r²SCAN run on SnGeS₂TeSe, freestanding sheet finished: N(E) within ~0.4 eV of EF = 0.204 states/eV per atom
GGA-PBEsol run on Ni2CuAu5 (P2/m) (remark: doubtful: the average over energy may be far from the value at the Fermi level itself, and can even change the other way) finished: N(E) within ~0.4 eV of EF = 0.672 states/eV per atom
PET-OMat-S (machine-learned potential) run on Li2RhGa (F-43m), Au substituting for Rh, 1 in 8 finished: substitution energy = -0.13 eV
HSE06@PBE run on cinnabar-type HgSe (P3121), (10-10) surface, 13.5 Å film finished: ionization potential = 6.34 eV [experimental value: HgSe (F-43m): ionisation energy = 5.8 eV (photoelectric threshold)]
HSE06@PBE run on (001) rutile GeO₂ surface (P4₂/mnm), 5.8 Å thin film finished: theoretical energy band gap = 4.02 eV [experimental value: bulk GeO2 (rutile, P42/mnm): optical gap = 5.35 eV (direct-allowed transition)]
rev-vdW-DF2 run on GeBi2Te4 (R-3m), Br substituting for Te (6-fold site), 1 in 16 finished: substitution energy = -0.34 eV
r²SCAN run on Cu₂WP₂Cl₂, Ta_W defect in a sheet, 1 of 4 replaced finished: total spin magnetic moment of the cell = 1 μB, largest single-site spin moment (m_max) = 0.160 μB
rSCAN run on Se₅S (C2) (remark: doubtful: it includes the strain energy of another functional's geometry) finished: formation energy per atom = 0.05 eV atom⁻¹
r²SCAN run on HfVS₄ (C2/m), freestanding sheet, thickness of 2 layers finished: N(E) within ~0.2 eV of EF = 0.292 states/eV per atom, spin polarization around the Fermi energy = 93.39 %, largest single-site spin moment (m_max) = 1.116 μB
optB86b-vdW run on (101̄1) ThCu₂ surface (P6/mmm), 10.1 Å thin film finished: N(E) within ~0.2 eV of EF = 0.885 states/eV per atom
LDA run on (010) Ge₂N₂O surface (Cmc2₁), 5.8 Å thin film finished: electron affinity χ = 5.27 eV
GGA-PBEsol run on TiPtSi2 (Pmn21), (100) surface, 5.4 Å film finished: work function = 4.49 eV
GLLB-SC run on (010) SiGe surface (Pmm2), film thickness: 5.9 Å, termination: H finished: theoretical direct band gap = 2.406 eV
GGA-PBEsol run on TaZrN (P4/nmm), (100) surface, 4.6 Å film finished: surface energy = 2.30 J/m²
GGA-PBE run on MgPbSeTe (R3m) finished: theoretical largest energy gap near the Fermi level = 0.548 eV, theoretical electronic gap between occupied and empty levels = 0.548 eV
r²SCAN run on Ba₃CaF₄Cl₄ (I4mm), neutral Vac_Ba defect (site 1 of 2), 24-atom supercell, elemental reference states finished: E_form = 10.21 eV
GGA-PBEsol run on In₂AlN₂As (Pm), Pb_Al defect (site 1 of 2), 1 of 4 replaced finished: N(E) within ~0.4 eV of EF = 0.121 states/eV per atom
GGA-PBE run on (112̄0) Ba₂PtAuAs₂ surface (P6̄m2), 8.9 Å thin film finished: ⟨dNN⟩ = 2.742 Å, slab thickness between the outermost nuclei = 7.077 Å, shortest interatomic distance d_min = 2.433 Å
LDA run on Ti₄NbReIr₂ (R3̄m), neutral Re_Ir defect, 32 atoms per supercell finished: N(E) within ~0.4 eV of EF = 0.694 states/eV per atom
LAK run on ZrNbO4 (P-4m2), neutral Zr vacancy, 24-atom cell, from the pure elements (remark: doubtful: it includes the strain energy of another functional's geometry) finished: E_form = 4.79 eV
GGA-PBE run on Hg, (101) film, about 12 Å thick, with Cd for the outermost Hg (remark: doubtful) finished: N(E) within ~0.2 eV of EF = 0.267 states/eV per atom
GGA-PBEsol run on (001) AuAl surface (Pnma), 9.4 Å thin film finished: surface energy = 1.36 J/m²
GGA-PBE run on MgCdSn₂O₆ (R3), neutral Mg_Sn defect (site 1 of 2), 40 atoms per supercell finished: total spin magnetic moment of the cell = 2 μB, largest single-site spin moment (m_max) = 0.180 μB
PET-OMAD-S (machine-learned potential) run on (112̄0) 2H-AlN surface, 7.8 Å thin film finished: surface energy = 2.36 J/m²
GGA-PBE run on (110) B2 AlNi surface (Pm3̄m), 16.4 Å thin film finished: work function = 4.78 eV [experimental value: work function = 4.81 eV (CsCl structure (B2), (110) face, photoemission low-energy cutoff)]
r²SCAN run on half-Heusler ScNiSb, neutral Sc_Ni defect, 24 atoms per supercell finished: average outward breathing displacement of the defect's nearest neighbours = 0.168 Å, max. displacement of host atoms = 0.273 Å
r²SCAN run on (100) ZrTa₄C₅ surface (C2/m), 18.3 Å thin film (remark: doubtful: it includes the strain energy of another functional's geometry) finished: surface energy = 3.66 J/m²
rev-vdW-DF2 run on SnGe₄STe₄ (Cm) finished: lattice constant a = 7.261 Å, b-axis length = 4.192 Å, cell length c = 17.95 Å
PBEsol+D3 run on In4Se3S (C2/m), sheet, 1 layer finished: cleavage energy Ecl = 0.39 J/m²
r²SCAN run on MgAl₃B₈ (Pmmm), neutral Vac_Al defect (site 2 of 2), 48-atom supercell, elemental reference states (remark: doubtful) finished: E_form = 0.58 eV
MACE-MPA-0 (machine-learned potential) run on Al₆GaBAs₈ (P3m1) (remark: doubtful: the cell and its end members may not have kept one structure) finished: formation energy referenced to the P3m1 phases of Al₃GaAs₄ and Al₃BAs₄ = 8.091 meV per atom
GGA-PBEsol run on HfSiC2 (Cm), Ga substituting for Si (site 1 of 4), 1 in 12 finished: lattice constant a = 5.739 Å, b-axis length = 3.313 Å, cell length c = 22.15 Å, relative variation of the volume per atom = 0.626 %